Simulation summary

| formula | space group | system | measured | theory | remark | result |
|---|---|---|---|---|---|---|
| Au2 Co2 Hf1 Zn2 Zr1 | P-4m2 | - | - | r2SCAN meta-GGA | - | density of states within about 0.2 eV of the Fermi level 0.295 states/eV per atom; spin polarisation near the Fermi level 35.63 %; largest spin moment on one atom 1.721 μB |
| Ba2 O5 Sc2 | P4/mmm | at p = 6 GPa | - | r2SCAN meta-GGA | - | volume 15.0 Å³/atom |
| Cs2UO2I4 | C2/m | - | - | HSE06 hybrid DFT | - | theoretical smallest direct gap 2.430 eV |
| Cr4 Hf1 Ta3 | P4/mmm | - | - | SG4 | - | volume 14.8 Å³/atom |
| C8H6N2S6 | P2_1/c | at p = 1.5 GPa | C8H6N2S6 (P21/c) at ambient pressure: volume 13.60 Å³/atom (150 K, diffraction) | r²SCAN+D3(BJ) | - | volume 12.2 Å³/atom |
| Ga2 Ge1 O6 Zn1 | P4/mmm | - | - | r2SCAN meta-GGA | - | energy of formation -0.81 eV/atom |
| α-PbO2-type MgH2 | - | - | - | TM | - | mean electron mass 0.54 m_e |
| Mo3 Se3 Te5 W1 | P3m1 | (0001) plane strained biaxially by -1.5% | - | HSE03 | - | theoretical band gap 0.47 eV |
| C2 F6 Hg2 O6 S2 | P-1 | - | - | r²SCAN+D3(BJ) | doubtful | hole mass (harmonic mean over directions) 4.655 m_e |
| As1 Ge2 Mg2 P3 | Pm | P1 chemical order, 58% hetero-pairs | - | PET-MAD-S 1.6 (machine-learned potential) | - | transverse speed of sound in a polycrystal 2.888 km/s; elastic Debye temperature 337.6 K |
| B4 Ga1 P4 Sb1 | Imm2 | - | - | r2SCAN meta-GGA | - | longest distance from B to its first shell of neighbours 2.221 Å |
| Ba2 Bi1 O6 Ta1 | Pmm2 | uniaxially strained by -1% along [010] | - | DFT (PBEsol) | - | lattice constant a 4.042 Å; lattice constant b 7.881 Å; lattice constant c 5.445 Å; density 7.280 g/cm³; mean distance to the nearest neighbour 2.125 Å; shortest distance from Bi to its first shell of neighbours 2.210 Å |
| Co2 Ni1 Rh1 W2 | C2 | (001) plane strained biaxially by -1.6% | - | r2SCAN meta-GGA | - | lattice constant a 4.411 Å; lattice constant b 7.797 Å; lattice constant c 4.520 Å; density 14.46 g/cm³; mean distance to the nearest neighbour 2.539 Å; shortest distance from Co to its first shell of neighbours 2.528 Å |
| Cu1 Mg1 Rb1 Te2 | I-4m2 | uniaxial [110] strain of +3%, laterally clamped | - | DFT (PBEsol) | - | energy relative to the unstrained cell 3.086 meV/atom; uniaxial stress, positive in tension 1.150 GPa |
| Ba1 Hg2 Mg5 | Immm | - | - | MACE-MPA-0 (machine-learned potential) | - | lowest optical phonon at the zone centre (negative if imaginary) 51.60 cm⁻¹ |
| Ag2ZnGeSe3Te | Amm2 | - | - | DFT (PBEsol) | - | density of states within about 0.4 eV of the Fermi level 0.286 states/eV per atom; energy relative to the Cm order 26.07 meV/atom |